Simulation summary

r²SCAN gives orthorhombic cobalt digermanide in Cmce (biaxial ε∥ = +1%, (001) plane) a volume per atom of 14.3 Å3/atom.
PET-MAD-S 1.6 (machine-learned potential) gives trigonal lithium aluminum disulfide in P3m1 a wavenumber of the lowest-lying optical phonon at the Brillouin zone centre (negative if imaginary) of 91.26 cm⁻¹.
PBE predicts that hexagonal Li6CS in P-6m2 (biaxial ε∥ = +1.5%, (0001) plane) has a volume per atom of 12.8 Å3/atom.
HSE06@PBE predicts that h-boron nitride (ε_[0001] = +1.5%, uniaxial) has a calculated energy band gap of 4.87 eV. Measurements on unstrained BN (hexagonal, P63/mmc) find a band gap of 5.97 eV (bulk).
RPBE predicts that trigonal ordered Sc0.5Ga0.5N in P3m1 has an electron effective mass of 0.27 m₀.
SevenNet-0 (machine-learned potential) gives cubic CsRbTiCl6 in F-43m a wavenumber of the lowest-lying optical phonon at the Brillouin zone centre (negative if imaginary) of 27.44 cm⁻¹.
MACE-MPA-0 (machine-learned potential) gives cubic Hg3Sb2P4 in P-43m a VRH shear modulus G of 9.14 GPa, a polycrystalline Young's modulus (Hill) of 25.73 GPa, a single-crystal elastic constant C11 of 61.22 GPa, a single-crystal elastic constant C12 of 39.08 GPa, a single-crystal elastic constant C44 of 8.04 GPa and a Poisson's ratio (Voigt–Reuss–Hill average) of 0.408.
PBE predicts that monoclinic NiPt3GeSi3 in Pm (biaxial ε∥ = -3.6%, (010) plane) has a volume per atom of 14.5 Å3/atom.
PET-OMat-S+D3(BJ) (machine-learned potential) predicts that In2B3N4P in Imm2 has a K0 of 193 GPa.
r²SCAN gives Pt2PdNiSi4 in Pm a DOS near EF (about ±0.2 eV) of 0.262 states/eV per atom.
PET-OMat-S (machine-learned potential) gives trigonal Pb3Si3C4Ge2 in P3m1 (remark: doubtful: it includes the strain energy of another functional's geometry) an E_form of 0.73 eV/atom.
SevenNet-l3i5 (machine-learned potential) gives tetragonal In6P3As2Sb in P-4m2 (strained +4.5% in shear between [100] and [001]) a strain energy of 5.328 meV atom⁻¹ and a shear stress of 1.306 GPa.
GFN1-xTB (tight binding) predicts that rhombohedral ordered Ge0.125Si0.875C in R3m has a volume per atom of 11.4 Å3/atom.
r²SCAN predicts that CsMn3As5O19 in Cm has a magnetization M of 0.32 μB/atom.
PET-MAD-S 1.6 (machine-learned potential) predicts that Tl4C3 in R-3m has a single-crystal elastic constant C44 of 28.61 GPa, a Poisson's ratio (Voigt–Reuss–Hill average) of 0.280, a longitudinal acoustic velocity (polycrystalline average) of 3.339 km/s, an isotropic aggregate VS of 1.845 km/s and an elastic-constant Debye temperature TD of 227.5 K.
Stillinger-Weber (force field) predicts that CdZn2Te3 in Cm (Cm order with 44% unlike pairs) has a K0 of 52 GPa.
PBE predicts that trigonal diiron silicide in P-3m1 has a magnetization M of 0.67 μB/atom.
MACE-MPA-0 (machine-learned potential) predicts that FePtCo6 in P4/mmm has a volume per atom of 11.8 Å3/atom.
LAK gives LiPd7 in Fm-3m (remark: doubtful: it includes the strain energy of another functional's geometry) an E_form of -0.01 eV/atom.
SevenNet-l3i5 (machine-learned potential) predicts that orthorhombic ZrPtSi in Pnma has a volume per atom of 16.6 Å3/atom. When ZrPtSi (Pnma) is measured, the volume is 16.17 Å³/atom (295 K, diffraction).
PET-OMAD-S (machine-learned potential) gives rhombohedral ordered Ga0.5Al0.5Sb in R3m a VRH shear modulus G of 27.72 GPa, a polycrystalline Young's modulus (Hill) of 69.73 GPa, a single-crystal elastic constant C11 of 90.13 GPa, a single-crystal elastic constant C12 of 29.50 GPa, a single-crystal elastic constant C13 of 23.82 GPa and a single-crystal elastic constant C33 of 97.52 GPa.
SevenNet-0 (machine-learned potential) predicts that monoclinic CoPt2NiSi4 in Pm has a VRH shear modulus G of 47.87 GPa and a polycrystalline Young's modulus (Hill) of 131.2 GPa.
PBE gives Pb4SnS5 in I4/mmm (at 2 GPa) (remark: doubtful: the gap is so narrow that the bands may be crossed or inverted) a calculated energy band gap of 0.04 eV. As measured, Pb0.8Sn0.2S (alloy, Pnma) at ambient pressure has a band gap of 1.22 eV (295 K, diffuse reflectance).
PET-OMAD-S (machine-learned potential) gives trigonal ordered Sn0.5Si0.5C in P3m1 a VRH shear modulus G of 108.3 GPa, a polycrystalline Young's modulus (Hill) of 266.1 GPa, a single-crystal elastic constant C11 of 314.8 GPa, a single-crystal elastic constant C12 of 93.62 GPa, a single-crystal elastic constant C13 of 65.66 GPa and a single-crystal elastic constant C33 of 390.5 GPa.
PET-OMat-S (machine-learned potential) gives InGaSb2 in P3m1 (at 2 GPa) a wavenumber of the lowest-lying optical phonon at the Brillouin zone centre (negative if imaginary) of 26.06 cm⁻¹.
PBE gives PbHfS3 in Pnma a volume per atom of 24.8 Å3/atom. Experimentally, PbHfS3 (Pnma) has a volume of 23.40 Å³/atom (diffraction).
r²SCAN predicts that SiO2 in P6422 has a volume per atom of 13.7 Å3/atom. In the lab, SiO2 (P6422) shows a volume of 13.23 Å³/atom (diffraction).
PBE+D3(BJ) predicts that trigonal HfSnS2Se2 in P3m1 (biaxial ε∥ = -1.5%, (0001) plane) has an electron effective mass of 0.46 m₀.
r²SCAN predicts that tetragonal zirconium oxysulfide (ε_[110] = +2%, uniaxial) has a volume per atom of 13.9 Å3/atom. Measurements on unstrained ZrOS (P213) find a volume of 15.40 Å³/atom (diffraction).
LDA predicts that Pb3ZrTi2O9 in Pm (remark: doubtful) has a reciprocal of the direction-averaged inverse hole effective mass of 0.492 m₀.
LDA predicts that rhombohedral CsRbClI in R3m has a volume per atom of 41.1 Å3/atom.
rev-vdW-DF2 gives orthorhombic silicon carbide in Imm2 (constrained to the GeC lattice) a ⟨dNN⟩ of 1.790 Å and a mean distance between the Si site and its first-shell neighbors of 1.911 Å.